Simulation summary

Formula  Symmetry  System  Method  Remark  Result  experiment
Heusler AlCo2Ti  Fm-3m  +3.6% (001) biaxial strain, out-of-plane dimension fixed  PBEsol+DMFT  -  largest lasting moment of a d shell in the paramagnet 0.407 μB; largest instantaneous moment of a d shell 1.584 μB; mass enhancement of the quasiparticles 1.823  -
tetragonal SnCd4Sb  P4/mmm  -  revTPSS  -  density of states within about 0.2 eV of the Fermi level 0.463 states/eV per atom  -
monoclinic AlGaIn2Sb3P  Cm  -  r2SCAN+D3(BJ)  -  energy of formation -0.2 eV per atom  -
B7N5As2  I-4m2  on the lattice of B7N5P2  HSE06 hybrid DFT  -  calculated band gap 0.8 eV  -
cubic AuNa4Cl3  Pm-3m  -  AM05  -  volume 25 Å³ per atom  -
monoclinic CSi5  C2/m  -  HSE06 hybrid DFT  -  volume 16 Å³ per atom  -
monoclinic Ir3Ru2NiSc6  C2/m  +2% [010] uniaxial strain  DFT (PBEsol)  -  calculated band gap 0.0 eV  -
T′-La2CuO4  I4/mmm  +3% biaxial strain in the (110) plane  r2SCAN+D4  -  volume 15 Å³ per atom  unstrained La2CuO4 (Cmce): volume 13.63 Å³/atom (diffraction)
tetragonal Pt4Hf  I4/m  cell parameters taken from VPt4  AM05  -  density of states within about 0.2 eV of the Fermi level 0.920 states/eV per atom  -
WNb  Fd-3m  -  DFT (PBEsol)  -  resistivity at 300 K 5 μΩ cm  -
rhombohedral Bi2Te3  R-3m  at 4.5 GPa  rVV10  -  lowest optical phonon at the zone centre (negative if imaginary) 47.18 cm⁻¹; mean lattice thermal conductivity at 300 K 3.496 W/(m K); lattice thermal conductivity across the c axis at 300 K 3.437 W/(m K); lattice thermal conductivity along the c axis at 300 K 3.614 W/(m K); mean lattice thermal conductivity at 300 K with a single isotope of each element 3.531 W/(m K)  Bi2Te3 (R-3m) at ambient pressure: thermal conductivity 1.6 W/(m K) (lattice part, approximate), thermal conductivity 1.5 W/(m K) (in the basal plane, 300 K, lattice part), thermal conductivity 0.7 W/(m K) (along c, 300 K, lattice part)
orthorhombic cobalt monoboride  Pnma  (010)-plane biaxial strain: +1.5%  MACE-MPA-0 (machine-learned potential)  -  volume 8 Å³ per atom  unstrained CoB (Pnma): volume 7.86 Å³/atom (diffraction)
LiZnPtSn  F-43m  -  r2SCAN meta-GGA  -  volume 16 Å³ per atom  -
cubic InNaBa2  Fm-3m  -  PET-OMAD-S (machine-learned potential)  -  volume 40 Å³ per atom  -
rhombohedral AlGa5P2As4  R3  +3.6% [1-100] uniaxial strain  r2SCAN meta-GGA  -  energy relative to the unstrained cell 10.81 meV/atom; uniaxial stress, positive in tension 4.291 GPa  -
trigonal Al2BaH2  P-3m1  cell parameters taken from BaGa2H2  DFT (PBEsol)  doubtful  mean distance to the nearest neighbour 1.896 Å; mean distance from the Al site to its first shell of neighbours 1.711 Å  -